We ran HSE06 on CsBiO2 [C2/c] and found that its calculated band gap is 3.4 eV.
When monoclinic Ca₄SmO(BO₃)₃ (samarium calcium oxyborate) [Cm, No. 8] is calculated with HSE06 (remark: 4f levels left out), the calculated direct gap Eg^dir is 6.16 eV.
When Ca7Ni2Si [P-6m2] is calculated with r2SCAN, the cell volume per atom is 33 Å³ per atom.
We ran r2SCAN, from the optical spectrum on monoclinic Mo1 O4 W1 [P2₁, No. 4] and found that its free-carrier plasma energy is 2.30 eV.
When rhombohedral Ag1 Ca1 F3 [R3c, No. 161] is calculated with r2SCAN+rVV10, the net spin moment is 0.0 Bohr magnetons per atom.
When tetragonal BaHI (barium hydride iodide) [P4/nmm, No. 129] is calculated with r2SCAN+rVV10, the pressure coefficient of the mean refractive index is 25.44 10⁻³ per GPa, the highest photoelastic stress coefficient is 9.67 per TPa, the max. AOFM for longitudinal acoustic waves is 34.1 10⁻¹⁵ s³/kg and the maximum n⁷p²/(ρv) for Brillouin scattering is 339.8 10⁻⁹ m² s/kg.
When tetragonal Nb5 Se4 [I4/m, No. 87] is calculated with r2SCAN+rVV10, the fraction of incident solar radiation absorbed by a flat surface is 44 %, the −ε1/ε2 at 633 nm is 0.00, the reflectance R at λ = 633 nm is 52 %, the luminous transmittance in daylight (10 nm film) is 26 % and the ΔR between polarizations at 633 nm is 7 points.
We ran PBEsol, Reuss's bound at 300 K on rhombohedral C1 N3 Nb1 Ti3 [R3m, No. 160] and found that its BR (300 K, PBEsol) is 287 GPa.
We ran r2SCAN on tetragonal Ag3 Bi1 Mg4 [P4/mmm, No. 123] and found that its cell volume per atom is 20 Å³ per atom.
Experimentally, CuI (F-43m) has a band gap of 2.95 eV. We ran HSE06 on CuI [P4/nmm] and found that its calculated direct gap Eg^dir is 2.85 eV.
We ran r2SCAN on Rb3Au7 [Cmmm] and found that its fraction of incident solar radiation absorbed by a flat surface is 56 %, its −ε1/ε2 at 633 nm is 0.00, its reflectance R at λ = 633 nm is 33 %, its luminous transmittance in daylight (10 nm film) is 42 %, its ΔR between polarizations at 633 nm is 26 points and its ratio of the second-largest to the largest principal plasma energy is 0.60.
When tetragonal Se2 Ta5 [I4/mmm, No. 139] is calculated with vdW-DF3-opt2, the mass density is 13.50 g/cm³, the decomposition energy ΔEd (compound minus competing phases) is 2 meV/atom and the density of states at the Fermi level is 0.65 per eV per atom.